Computed values

PBEsol run on ScInN2 (R-3m) finished: C13 = 102.2 GPa, C33 = 358.8 GPa, C44 = 85.81 GPa
PBE+D3(BJ) run on ZnSiO3 (C2/m) finished: cell volume per atom = 10.3 Å³/atom; vs expt.: ZnSiO3 (C2/c): volume = 11.05 Å³/atom (diffraction)
LDA run on SnGeSe4 (P-3m1) (remark: doubtful: it includes the strain energy of another functional's geometry) finished: formation energy from the elements = -0.23 eV atom⁻¹
PBE run on stumpflite (PtSb), on the lattice of MnSb finished: electronic density of states near the Fermi level (within about 0.2 eV) = 0.468 states/eV per atom
PBEsol run on BaPbSn2O6 (P4/mmm) finished: average electron effective mass = 0.22 m_e
PBEsol run on HfZr2TiO8 (C222), -2% uniaxial strain along [100] finished: E_strain = 2.121 meV per atom, σ (uniaxial, tension positive) = -2.462 GPa
MACE-MPA-0 (machine-learned potential) run on Pd5TlSe (P4/mmm) finished: min. optical phonon freq. at Γ (imag. as negative) = 67.70 cm^-1
LDA run on TaSbO5 (Pm), +1.6% biaxial strain in the (100) plane, other dimensions held finished: average electron effective mass = 0.47 m_e
rSCAN run on AlSb (R-3m), at 8 GPa finished: electronic density of states near the Fermi level (within about 0.2 eV) = 0.461 states/eV per atom, average Fermi velocity = 15.31 10⁵ m/s
PBEsol run on YAl3N4 (Pm) finished: computed energy band gap = 2.21 eV
PBEsol run on Al3BN4 (P-43m), +3.6% biaxial strain in the (001) plane finished: cell volume per atom = 9.5 Å³/atom
r2SCAN run on fcc Ag finished: cell volume per atom = 17.3 Å³/atom; vs expt.: volume = 17.05 Å³/atom (293 K, diffraction)
PBE+D4 run on AgInSeS (I212121), -1% biaxial strain in the (010) plane (remark: doubtful: the gap is so narrow that the bands may be crossed or inverted) finished: computed energy band gap = 0.10 eV
PBE+D3(BJ) run on Al4Se3S (P3m1), -0.8% biaxial strain in the (0001) plane finished: E_strain = 1.196 meV per atom, mean in-plane normal stress in the tension-positive convention = -0.979 GPa
rev-vdW-DF2 run on HfSSe (P3m1) finished: VRH shear modulus G = 25.44 GPa, Young's modulus (Voigt–Reuss–Hill average) = 61.86 GPa, C11 = 130.7 GPa, C12 = 25.73 GPa, C13 = 8.65 GPa
PET-OMat-S (machine-learned potential) run on Cr2NCl (P3m1) finished: min. optical phonon freq. at Γ (imag. as negative) = 110.4 cm^-1
MACE-MPA-0 (machine-learned potential) run on PbSc2B2O7 (R32) finished: bulk modulus K = 71 GPa
PBE run on c-BP finished: theoretical density = 2.952 g/cm^3, mean nearest-neighbour distance = 1.969 Å, unit-cell parameter a = 4.547 Å, average B-site bond length (4 nearest neighbors) = 1.969 Å; vs expt.: density = 2.97 g/cm³ (cubic), a = 4.538 Å (sphalerite, 298 K, low-temperature form)
PBEsol run on MgV2O6 (C2/m), +0.8% uniaxial strain along [100] finished: computed minimum vertical band gap = 2.680 eV
mBJ run on Lu8O8STe3 (P4/mmm) finished: average electron effective mass = 1.09 m_e
PW91 run on WMoTe4, freestanding sheet, +1.6% biaxial strain in its plane (remark: doubtful: the k-points may have missed a band edge, or a crossing of bands) finished: electron affinity (EA) = 4.00 eV
WC run on MgZnSeTe (Pmm2), +1% biaxial strain in the (001) plane finished: hole conductivity effective mass (directional harmonic mean) = 0.318 m_e, E_strain = 0.871 meV per atom, mean in-plane normal stress in the tension-positive convention = 0.470 GPa
PBEsol run on NbAs (I41md), -1.5% biaxial strain in the (100) plane finished: E_strain = 6.540 meV per atom, mean in-plane normal stress in the tension-positive convention = -3.826 GPa
PBE+D3(BJ) run on C15 KBi2, +1.2% biaxial strain in the (001) plane (remark: doubtful) finished: electronic density of states near the Fermi level (within about 0.2 eV) = 0.606 states/eV per atom